Calculated properties

DD-RSH-CAM predicts that OsAsSe [P21/c] has a calculated minimum direct band gap of 1.862 eV. r²SCAN predicts that Ba2SrY [Pmmm, No. 47] has a mean atomic volume of 50.2 A^3/atom. MACE-MPA-0 (machine-learned potential) gives TiHf4 [R-3m, No. 166] a lowest q = 0 optical phonon frequency ν_opt (minus sign if imaginary) of -71.13 cm⁻¹. HSE predicts that BeAg2GeTe3Se [P1, No. 1] has a formation energy per atom of -0.29 eV/atom. As measured, unstrained LaAlO3 (R-3c) has a volume of 11.05 Å³/atom (diffraction). PET-MAD-S 1.6 (machine-learned potential) gives rhombohedral LAO ((10-10) biaxial strain, ε = +2.4%) a mean atomic volume of 11.2 A^3/atom. rVV10 gives PF5 [P63/mmc] (at 1 GPa) a mean atomic volume of 12.4 A^3/atom. GGA-PBEsol gives YZrCu2Ga2 [P-6m2] (remark: without LO-TO splitting) a highest-frequency Γ mode without LO–TO splitting of 237 cm⁻¹. SevenNet-l3i5 (machine-learned potential) gives YNiAuZn [R3m] a mean atomic volume of 18.6 A^3/atom. Stillinger-Weber (force field) predicts that β-gallium nitride ((110) biaxial strain, ε = -1%) has an E_strain of 2.825 meV/atom and a mean in-plane stress σ∥ (positive = tensile) of -3.982 GPa. r²SCAN+D3(BJ) gives Li4AuNI2 [Immm, No. 71] a calculated minimum direct band gap of 1.470 eV. DFT-LDA gives chalcopyrite ZnSnAs2 [I-42d] (-0.5% biaxial strain in the (001) plane) an E_strain of 0.381 meV/atom and a mean in-plane stress σ∥ (positive = tensile) of -0.505 GPa. Measurements on Sb2O3 (Fd-3m) find a volume of 17.10 Å³/atom (diffraction). PET-OMat-S (machine-learned potential) gives Sb2O3 (antimony(III) oxide) [Fdd2, No. 43] a mean atomic volume of 25.0 A^3/atom. HSE predicts that Ge2Sc2S2Te3 [R3m, No. 160] has a calculated E_gap of 0.84 eV. DFT-LDA gives Pb4SSe2Te [R3m, No. 160] (remark: doubtful: it includes the strain energy of another functional's geometry) a formation energy per atom of -0.48 eV/atom. HSE gives Pd3WSe5 [R3, No. 146] an average DOS within approximately ±0.2 eV of the Fermi level of 0.292 states/eV per atom. HSE06+D3(BJ) predicts that In4Se3S [R3m, No. 160] ([11-20] axis strained uniaxially by -0.5%) (remark: without LO-TO splitting) has a highest-frequency Γ mode without LO–TO splitting of 278 cm⁻¹. GGA-PBEsol gives TlCdRhI6 [P312, No. 149] (remark: without LO-TO splitting) a highest-frequency Γ mode without LO–TO splitting of 206 cm⁻¹. r²SCAN gives Sr2AgCuAs2 [P-6m2, No. 187] (remark: without LO-TO splitting) a highest-frequency Γ mode without LO–TO splitting of 206 cm⁻¹. HISS predicts that stannite Cu2CdGeTe4 has a mean atomic volume of 28.5 A^3/atom. HSE gives Bi2O2Se (bismuth oxyselenide) [I4/mmm, No. 139] (shear strain of +4.5% between the [001] and [110] directions) (remark: without LO-TO splitting) a highest-frequency Γ mode without LO–TO splitting of 442 cm⁻¹. rSCAN gives Ni5AgSn2 [Amm2, No. 38] (remark: doubtful: it includes the strain energy of another functional's geometry) a formation energy per atom of -0.02 eV/atom. PBE0 predicts that CdAgPO4 [I-4, No. 82] has a calculated minimum direct band gap of 4.330 eV. DD-RSH-CAM gives Cd3ZnSe3Te [Cm, No. 8] ([100] axis strained uniaxially by -0.75%) a calculated minimum direct band gap of 1.754 eV. PET-OMat-S (machine-learned potential) gives Ga5PSb4 [R3m, No. 160] (at the lattice parameters of In5PSb4) (remark: without LO-TO splitting) a highest-frequency Γ mode without LO–TO splitting of 262 cm⁻¹. Measurements on SiO2 (P3221) find a band gap of 9.0 eV (quartz, approximate). DFT-LDA gives quartz (silica) [P3221, No. 154] a calculated E_gap of 5.83 eV. r²SCAN-L gives Hf2GeS4Se2 [Cm, No. 8] ([010] axis strained uniaxially by -1%) a calculated minimum direct band gap of 0.776 eV. DFT-LDA predicts that Sr2CuRuFe2Si4 [C222, No. 21] has a net magnetic moment μ of 0.27 μ_B/atom. r²SCAN+D3(BJ) gives Sc6Se3TeO2 [C2/m, No. 12] a formation energy per atom of -1.96 eV/atom. r²SCAN predicts that Zr3P2O3 [Cmcm, No. 63] has a mean atomic volume of 17.7 A^3/atom. GGA-PBEsol gives Ti2PtIrCu2Al2 [P-4m2, No. 115] (remark: without LO-TO splitting) a highest-frequency Γ mode without LO–TO splitting of 341 cm⁻¹. PET-MAD-S 1.6 (machine-learned potential) predicts that MgScAu2 [P63/mmc, No. 194] (remark: without LO-TO splitting) has a highest-frequency Γ mode without LO–TO splitting of 283 cm⁻¹. r²SCAN gives La2AsS [P4/mmm, No. 123] a mean atomic volume of 27.6 A^3/atom.